Calculated properties

ScRuNiGa [F4̄3m, #216] was studied in PET-OMat-S (machine-learned potential), where its G_VRH equals 67.55 GPa, its isotropic Young's modulus in the Voigt–Reuss–Hill (VRH) scheme equals 176.6 GPa, its elastic stiffness c11 equals 229.1 GPa, its elastic stiffness c12 equals 114.8 GPa, its elastic stiffness c44 equals 75.53 GPa and its Voigt-Reuss-Hill Poisson ratio ν_VRH equals 0.307. Ti₄AuAg [P4/mmm, #123] was studied in EAM (force field) (remark: doubtful: it relaxed to a cell whose proportions differ from the given one's by over 8%), where its G_VRH equals 28.42 GPa, its isotropic Young's modulus in the Voigt–Reuss–Hill (VRH) scheme equals 78.14 GPa, its elastic stiffness c11 equals 161.1 GPa, its elastic stiffness c12 equals 57.47 GPa, its elastic stiffness c13 equals 93.36 GPa and its elastic stiffness c33 equals 125.4 GPa. Within PET-MAD-S 1.6 (machine-learned potential), Li₃ScAs₂ [P3̄m1, #164] is found to have a G_VRH of 46.96 GPa, an isotropic Young's modulus in the Voigt–Reuss–Hill (VRH) scheme of 111.1 GPa, an elastic stiffness c11 of 128.8 GPa, an elastic stiffness c12 of 33.04 GPa, an elastic stiffness c13 of 22.38 GPa and an elastic stiffness c33 of 115.1 GPa. Na₂PdO₃ [C2/m, #12] was studied in SevenNet-0 (machine-learned potential), where its G_VRH equals 45.56 GPa, its isotropic Young's modulus in the Voigt–Reuss–Hill (VRH) scheme equals 116.3 GPa, its Voigt-Reuss-Hill Poisson ratio ν_VRH equals 0.277, its polycrystalline longitudinal sound velocity equals 5.532 km s⁻¹, its v_t (polycrystal) equals 3.075 km s⁻¹ and its Θ_D (elastic) equals 451.6 K. Within MACE-MPA-0 (machine-learned potential), ordered Cs₀.₅RbNa₁.₅Bi [R3̄m, #166] is found to have a G_VRH of 5.22 GPa, an isotropic Young's modulus in the Voigt–Reuss–Hill (VRH) scheme of 13.68 GPa, an elastic stiffness c11 of 17.99 GPa, an elastic stiffness c12 of 6.39 GPa, an elastic stiffness c13 of 9.04 GPa and an elastic stiffness c33 of 26.30 GPa. Within DFT (PBEsol), RbOsF₆ [R3̄m, #166] is found to have a G_VRH of 6.45 GPa, an isotropic Young's modulus in the Voigt–Reuss–Hill (VRH) scheme of 16.82 GPa, an elastic stiffness c11 of 26.03 GPa, an elastic stiffness c12 of 11.96 GPa, an elastic stiffness c13 of 6.56 GPa and an elastic stiffness c33 of 26.38 GPa. La2YLuPSbBi2 [Pm] was studied in PET-OMAD-S (machine-learned potential), where its G_VRH equals 21.07 GPa, its isotropic Young's modulus in the Voigt–Reuss–Hill (VRH) scheme equals 55.92 GPa, its Γ-point frequency of the computational cell's topmost phonon branch equals 210.0 cm^-1, its enthalpy of mixing ΔH_mix from the P2/m end members La₂Y₂PSbBi₂ and La₂Lu₂PSbBi₂ equals -0.010 meV per atom, its Voigt-Reuss-Hill Poisson ratio ν_VRH equals 0.327 and its polycrystalline longitudinal sound velocity equals 3.274 km s⁻¹. CsGaH₂ [Cmcm, #63] was studied in PET-OMAD-S (machine-learned potential), where its G_VRH equals 7.81 GPa, its isotropic Young's modulus in the Voigt–Reuss–Hill (VRH) scheme equals 20.35 GPa, its Voigt-Reuss-Hill Poisson ratio ν_VRH equals 0.302, its polycrystalline longitudinal sound velocity equals 2.643 km s⁻¹, its v_t (polycrystal) equals 1.407 km s⁻¹ and its Θ_D (elastic) equals 168.2 K. MgYIr₂Ga₂ [P3̄m1, #164] was studied in MACE-MPA-0 (machine-learned potential), where its G_VRH equals 38.66 GPa, its isotropic Young's modulus in the Voigt–Reuss–Hill (VRH) scheme equals 102.3 GPa, its elastic stiffness c11 equals 190.4 GPa, its elastic stiffness c12 equals 106.2 GPa, its elastic stiffness c13 equals 58.96 GPa and its elastic stiffness c33 equals 103.3 GPa. Within PET-OMat-S (machine-learned potential), PdIn₂SnBi [P3m1, #156] is found to have a G_VRH of 9.63 GPa, an isotropic Young's modulus in the Voigt–Reuss–Hill (VRH) scheme of 27.06 GPa, an elastic stiffness c11 of 56.63 GPa, an elastic stiffness c12 of 39.77 GPa, an elastic stiffness c13 of 45.21 GPa and an elastic stiffness c33 of 55.42 GPa. ordered EuCo₂As₀.₅P₁.₅ [Amm2, #38] was studied in PET-OMat-S (machine-learned potential) (remark: doubtful: it relaxed to a cell whose proportions differ from the given one's by over 8%), where its G_VRH equals 28.25 GPa, its isotropic Young's modulus in the Voigt–Reuss–Hill (VRH) scheme equals 74.08 GPa, its Voigt-Reuss-Hill Poisson ratio ν_VRH equals 0.311, its polycrystalline longitudinal sound velocity equals 3.727 km s⁻¹, its v_t (polycrystal) equals 1.951 km s⁻¹ and its Θ_D (elastic) equals 258.8 K. Mg4S3Te [R3m] was studied in PET-OMAD-S (machine-learned potential), where its G_VRH equals 15.56 GPa, its isotropic Young's modulus in the Voigt–Reuss–Hill (VRH) scheme equals 42.06 GPa, its elastic stiffness c11 equals 72.34 GPa, its elastic stiffness c12 equals 37.48 GPa, its elastic stiffness c13 equals 31.16 GPa and its elastic stiffness c33 equals 80.98 GPa. AgMg₂InO₄ [I4̄2m, #121] was studied in SevenNet-0+D3(BJ) (machine-learned potential), where its G_VRH equals 23.12 GPa, its isotropic Young's modulus in the Voigt–Reuss–Hill (VRH) scheme equals 64.51 GPa, its elastic stiffness c11 equals 115.9 GPa, its elastic stiffness c12 equals 93.93 GPa, its elastic stiffness c13 equals 93.89 GPa and its elastic stiffness c33 equals 130.7 GPa. Within SevenNet-0 (machine-learned potential), ErZnAsO [R3̄m, #166] is found to have a G_VRH of 32.57 GPa, an isotropic Young's modulus in the Voigt–Reuss–Hill (VRH) scheme of 86.25 GPa, an elastic stiffness c11 of 118.7 GPa, an elastic stiffness c12 of 53.38 GPa, an elastic stiffness c13 of 61.66 GPa and an elastic stiffness c33 of 151.0 GPa. Mg₂SiSe₄ [Fd3̄m, #227] was studied in DFT (PBEsol), where its G_VRH equals 29.02 GPa, its isotropic Young's modulus in the Voigt–Reuss–Hill (VRH) scheme equals 75.68 GPa, its elastic stiffness c11 equals 94.18 GPa, its elastic stiffness c12 equals 49.39 GPa, its elastic stiffness c44 equals 34.51 GPa and its Voigt-Reuss-Hill Poisson ratio ν_VRH equals 0.304. Within rVV10, MnPtSe4 [P-1] is found to have a G_VRH of 22.88 GPa, an isotropic Young's modulus in the Voigt–Reuss–Hill (VRH) scheme of 58.78 GPa, a Γ-point frequency of the computational cell's topmost phonon branch of 244.6 cm^-1, a largest on-site spin moment of 2.945 μB and a Voigt-Reuss-Hill Poisson ratio ν_VRH of 0.284. Within DFT (PBEsol), CdAl₂O₄ (cadmium aluminum oxide) [P4̄2m, #111] is found to have a G_VRH of 37.53 GPa, an isotropic Young's modulus in the Voigt–Reuss–Hill (VRH) scheme of 101.0 GPa, an elastic stiffness c11 of 135.5 GPa, an elastic stiffness c12 of 110.1 GPa and an elastic stiffness c13 of 79.76 GPa. MgZnCd₅Te₇ [Cm, #8] was studied in PET-OMat-S (machine-learned potential), where its G_VRH equals 13.70 GPa, its isotropic Young's modulus in the Voigt–Reuss–Hill (VRH) scheme equals 36.46 GPa, its Γ-point frequency of the computational cell's topmost phonon branch equals 243.7 cm^-1, its Voigt-Reuss-Hill Poisson ratio ν_VRH equals 0.330, its polycrystalline longitudinal sound velocity equals 3.216 km s⁻¹ and its v_t (polycrystal) equals 1.619 km s⁻¹. Within MACE-MPA-0 (machine-learned potential), Zr2AsP [R3m] is found to have a G_VRH of 83.97 GPa, an isotropic Young's modulus in the Voigt–Reuss–Hill (VRH) scheme of 206.2 GPa, an elastic stiffness c11 of 220.6 GPa, an elastic stiffness c12 of 58.20 GPa, an elastic stiffness c13 of 88.41 GPa and an elastic stiffness c33 of 227.2 GPa. Within MACE-MPA-0 (machine-learned potential), ScInZn₂Rh₂O₈ [C2/m, #12] is found to have a G_VRH of 48.51 GPa, an isotropic Young's modulus in the Voigt–Reuss–Hill (VRH) scheme of 131.4 GPa, a Γ-point frequency of the computational cell's topmost phonon branch of 569.2 cm^-1, an enthalpy of mixing ΔH_mix from the Imma end members ScZnRhO₄ and InZnRhO₄ of 5.732 meV per atom, a Voigt-Reuss-Hill Poisson ratio ν_VRH of 0.354 and a polycrystalline longitudinal sound velocity of 5.918 km s⁻¹. Within PET-OMat-S (machine-learned potential), CdZn₂Te₃ [C222₁, #20] is found to have a G_VRH of 18.45 GPa, an isotropic Young's modulus in the Voigt–Reuss–Hill (VRH) scheme of 47.90 GPa, a Voigt-Reuss-Hill Poisson ratio ν_VRH of 0.298, a polycrystalline longitudinal sound velocity of 3.423 km s⁻¹, a v_t (polycrystal) of 1.837 km s⁻¹ and a Θ_D (elastic) of 193.0 K. SrFeIrSe₆ [P312, #149] was studied in hybrid DFT (HSE06) (remark: doubtful), where its G_VRH equals 22.62 GPa, its isotropic Young's modulus in the Voigt–Reuss–Hill (VRH) scheme equals 60.62 GPa, its elastic stiffness c11 equals 103.9 GPa, its elastic stiffness c12 equals 51.91 GPa, its elastic stiffness c13 equals 34.31 GPa and its elastic stiffness c33 equals 119.1 GPa. Within MACE-MPA-0 (machine-learned potential), Ag2Ga2SeTe3 [C2] is found to have a G_VRH of 14.67 GPa, an isotropic Young's modulus in the Voigt–Reuss–Hill (VRH) scheme of 39.07 GPa, a Voigt-Reuss-Hill Poisson ratio ν_VRH of 0.331, a polycrystalline longitudinal sound velocity of 3.219 km s⁻¹, a v_t (polycrystal) of 1.617 km s⁻¹ and a Θ_D (elastic) of 173.3 K. PbZn₃TeS₃ [Pm, #6] was studied in MACE-MPA-0 (machine-learned potential), where its G_VRH equals 13.91 GPa, its isotropic Young's modulus in the Voigt–Reuss–Hill (VRH) scheme equals 37.54 GPa, its Γ-point frequency of the computational cell's topmost phonon branch equals 275.0 cm^-1, its Voigt-Reuss-Hill Poisson ratio ν_VRH equals 0.349, its polycrystalline longitudinal sound velocity equals 3.412 km s⁻¹ and its v_t (polycrystal) equals 1.643 km s⁻¹. Ga4TeSe3 [Pm] was studied in rVV10, where its G_VRH equals 15.95 GPa, its isotropic Young's modulus in the Voigt–Reuss–Hill (VRH) scheme equals 40.42 GPa, its Γ-point frequency of the computational cell's topmost phonon branch equals 278.7 cm^-1, its enthalpy of mixing ΔH_mix from the R3m end members GaSe and GaTe equals 14.45 meV per atom and its Voigt-Reuss-Hill Poisson ratio ν_VRH equals 0.267. Y2LaInO [P4/mmm] was studied in SevenNet-l3i5 (machine-learned potential), where its G_VRH equals 28.63 GPa, its isotropic Young's modulus in the Voigt–Reuss–Hill (VRH) scheme equals 77.17 GPa, its elastic stiffness c11 equals 120.6 GPa, its elastic stiffness c12 equals 77.68 GPa, its elastic stiffness c13 equals 60.11 GPa and its elastic stiffness c33 equals 123.7 GPa. Experimentally, CsF (Fm-3m) has a shear modulus of 9.61 GPa (NaCl structure, polycrystal, 298 K, Voigt-Reuss-Hill average of single-crystal constants, from single-crystal elastic constants), a Young's modulus of 25.41 GPa (NaCl structure, polycrystal, 298 K, Voigt-Reuss-Hill average of single-crystal constants, from single-crystal elastic constants), a C11 of 44.06 GPa (NaCl structure, single crystal, 298 K, adiabatic, ultrasonic), a C12 of 13.8 GPa (NaCl structure), a C44 of 7.58 GPa (rocksalt) and a Poisson's ratio of 0.318 (Voigt-Reuss-Hill average of Haussühl's measured elastic constants). rock-salt caesium fluoride was studied in PET-OMAD-S (machine-learned potential), where its G_VRH equals 11.07 GPa, its isotropic Young's modulus in the Voigt–Reuss–Hill (VRH) scheme equals 29.07 GPa, its elastic stiffness c11 equals 47.88 GPa, its elastic stiffness c12 equals 14.83 GPa, its elastic stiffness c44 equals 8.42 GPa and its Voigt-Reuss-Hill Poisson ratio ν_VRH equals 0.313. Within DFT (PBEsol), ordered In₀.₂₅Ga₀.₇₅P₀.₂₅Sb₀.₇₅ [P3m1, #156] is found to have a G_VRH of 26.81 GPa, an isotropic Young's modulus in the Voigt–Reuss–Hill (VRH) scheme of 68.62 GPa, an elastic stiffness c11 of 86.39 GPa, an elastic stiffness c12 of 36.79 GPa, an elastic stiffness c13 of 26.31 GPa and an elastic stiffness c33 of 117.0 GPa. YScPdPt [Amm2] was studied in PET-OMat-S (machine-learned potential), where its G_VRH equals 30.01 GPa, its isotropic Young's modulus in the Voigt–Reuss–Hill (VRH) scheme equals 81.74 GPa, its Voigt-Reuss-Hill Poisson ratio ν_VRH equals 0.362, its polycrystalline longitudinal sound velocity equals 3.990 km s⁻¹, its v_t (polycrystal) equals 1.855 km s⁻¹ and its Θ_D (elastic) equals 226.4 K. Within DFT (PBEsol), chalcopyrite AuInTe₂ is found to have a G_VRH of 15.93 GPa, an isotropic Young's modulus in the Voigt–Reuss–Hill (VRH) scheme of 43.23 GPa, an elastic stiffness c11 of 63.02 GPa, an elastic stiffness c12 of 43.98 GPa, an elastic stiffness c13 of 44.16 GPa and an elastic stiffness c33 of 62.59 GPa. Within SevenNet-l3i5 (machine-learned potential), Sc₆Co₃RuNi₂ [I4mm, #107] is found to have a G_VRH of 34.53 GPa, an isotropic Young's modulus in the Voigt–Reuss–Hill (VRH) scheme of 94.72 GPa, a Γ-point frequency of the computational cell's topmost phonon branch of 278.8 cm^-1, an enthalpy of mixing ΔH_mix from the P4/mmm end members Sc₃Ru₂Ni and Sc₃Co₂Ni of -15.42 meV per atom, a Voigt-Reuss-Hill Poisson ratio ν_VRH of 0.371 and a polycrystalline longitudinal sound velocity of 5.372 km s⁻¹. GeSi9C2 [Pmm2] was studied in GFN1-xTB (tight binding), where its G_VRH equals 58.57 GPa, its isotropic Young's modulus in the Voigt–Reuss–Hill (VRH) scheme equals 150.3 GPa, its Voigt-Reuss-Hill Poisson ratio ν_VRH equals 0.283, its theoretical Vickers hardness (H_v, empirical model) equals 8.844 GPa and its polycrystalline longitudinal sound velocity equals 8.476 km s⁻¹.